TlSbF6 (C2/m, No. 12) (+1% equibiaxial strain in (001)) was studied in hybrid DFT (HSE06), where its calculated smallest valence-to-conduction band gap at the same k-point equals 5.539 eV. MgOF (C2/m) was studied in DD-RSH-CAM, where its calculated smallest valence-to-conduction band gap at the same k-point equals 10.10 eV. Within DFT (LDA), strontium lead sulfide (SrPb3S4) (Cmmm, No. 65) is found to have a calculated smallest valence-to-conduction band gap at the same k-point of 0.691 eV. Within hybrid DFT (HSE06), Cu2GaAlTe4 (I-42m) is found to have a calculated smallest valence-to-conduction band gap at the same k-point of 1.116 eV. Measurements on Cu2GaAlTe4 (alloy, I-42d) find a band gap of 1.42 eV (nanostructure). orthorhombic tridymite (SiO2) (C2221) (-2% uniaxial strain along [001]) was studied in mBJ, where its calculated smallest valence-to-conduction band gap at the same k-point equals 9.059 eV. Measurements on unstrained SiO2 (P42/mnm) find an optical gap of 8.75 eV (single crystal, 290 K, optical absorption threshold). Within GW (G0W0 from HSE06), CaCuTeF (P4/nmm) (+0.75% biaxial strain in the (001) plane) is found to have a calculated smallest valence-to-conduction band gap at the same k-point of 2.823 eV. rock-salt NaF was studied in GW (G0W0 from PBE), where its calculated smallest valence-to-conduction band gap at the same k-point equals 10.56 eV. In the lab, it shows a band gap of 12.0 eV (rock-salt, approximate). Within hybrid DFT (HSE06), beryllium chloride (BeCl2) (I-42d, No. 122) is found to have a calculated smallest valence-to-conduction band gap at the same k-point of 7.915 eV.